Simulation summary

Compound & Symmetry & measured & Method & Average volume per atom [Å³ per atom] \\
\hline
Rh$_2$Y & Fd$\bar{3}$m, #227 & volume = 17.29 Å³/atom (diffraction) & MS2 & 17.4 \\
CsCl-type HoRh & - & volume = 19.44 Å³/atom (diffraction) & LAK & 20.4 \\